DFT results

formula & space group & case & theory & result & observed \\
\hline
hexagonal TaTi5 & P-62m & vanadium replacing tantalum, 1 in 6 & DFT-r2SCAN & lattice parameter a 5.065 Å; lattice constant c 4.684 Å; average distance from the dopant site to its 12 nearest neighbors 2.863 Å; change in average atomic volume -0.767 % & - \\
rhombohedral InNi8Sc3 & R3m & gallium replacing indium (GaIn), 1 in 4 & DFT-r2SCAN & lattice parameter a 4.825 Å; lattice constant c 23.70 Å; average distance from the dopant site to its 16 nearest neighbors 2.831 Å; change in average atomic volume -0.677 % & - \\
rhombohedral ordered K2.5Li0.5Sb & R-3m & cadmium replacing lithium (CdLi), 1 in 4 & DFT-r2SCAN & lattice parameter a 6.020 Å; lattice constant c 29.35 Å; average distance from the dopant site to its 2 nearest neighbors 2.714 Å; change in average atomic volume 1.361 % & - \\
triclinic Pt10Se15STe4 & P1 & - & r2SCAN+D3(BJ) & lattice parameter a 7.570 Å; b-axis length 8.422 Å; lattice constant c 11.11 Å & - \\
hexagonal SnCu3 & P63/mmc & palladium replacing copper (PdCu), 1 in 18 & DFT-r2SCAN & lattice parameter a 5.529 Å; lattice constant c 4.289 Å; average distance from the dopant site to its 12 nearest neighbors 2.736 Å; change in average atomic volume 1.029 % & - \\
tetragonal PdRb2H4 & P42/mnm & antimony replacing palladium (SbPd), 1 in 8 & DFT-HSE06 & lattice parameter a 5.918 Å; lattice constant c 8.721 Å; average distance from the dopant site to its 4 nearest neighbors 1.923 Å; change in average atomic volume 1.472 % & - \\
orthorhombic PdScY & Pnma & - & DFT-r2SCAN & lattice parameter a 6.952 Å; b-axis length 4.697 Å; lattice constant c 8.412 Å; D_calc 5.810 g/cm^3; average nearest-neighbor distance 2.716 Å; shortest interatomic distance d_min 2.662 Å & - \\
cubic Co2MnGe & Fm-3m & aluminum replacing manganese (AlMn), 25% Al & DFT-r2SCAN & lattice parameter a 5.686 Å; average distance from the dopant site to its 8 nearest neighbors 2.454 Å; change in average atomic volume 0.052 % & - \\
tetragonal AgMgBaGe2 & I-4m2 & - & DFT-r2SCAN & lattice parameter a 4.584 Å; lattice constant c 11.24 Å & - \\
trigonal Zn2CdS3 & P31m & - & DFT-HSE06 & lattice parameter a 6.826 Å; lattice constant c 6.457 Å; D_calc 4.325 g/cm^3; average nearest-neighbor distance 2.376 Å; shortest interatomic distance d_min 2.323 Å & - \\
orthorhombic SnHgCu2S2Se2 & Fmm2 & - & DFT-r2SCAN & lattice parameter a 8.089 Å; b-axis length 8.099 Å; lattice constant c 11.22 Å & - \\
HfNb2B4 & Immm & - & DFT-r2SCAN & lattice parameter a 3.162 Å; b-axis length 3.358 Å; lattice constant c 14.18 Å; D_calc 8.993 g/cm^3; average nearest-neighbor distance 2.095 Å; shortest interatomic distance d_min 1.837 Å & - \\
M-type TaLuO4 & C2/c & - & DFT-HSE06 & lattice parameter a 6.912 Å; b-axis length 10.86 Å; lattice constant c 5.022 Å & - \\
orthorhombic ZnMg4Sr & Pmma & silver replacing magnesium (AgMg) (next to 6 Mg, 4 Sr and 2 Zn), 1 in 16 & DFT-r2SCAN & lattice parameter a 8.504 Å; b-axis length 4.467 Å; lattice constant c 7.940 Å; average distance from the dopant site to its 12 nearest neighbors 3.271 Å; change in average atomic volume -1.479 % & - \\
CePdP & P63/mmc & - & DFT-PBEsol & lattice parameter a 4.148 Å; lattice constant c 7.756 Å & a = 4.251, c = 7.81 Å \\
monoclinic ordered In0.625Al0.375P & Cm & - & DFT-r2SCAN & lattice parameter a 27.57 Å; b-axis length 4.048 Å; lattice constant c 7.010 Å & - \\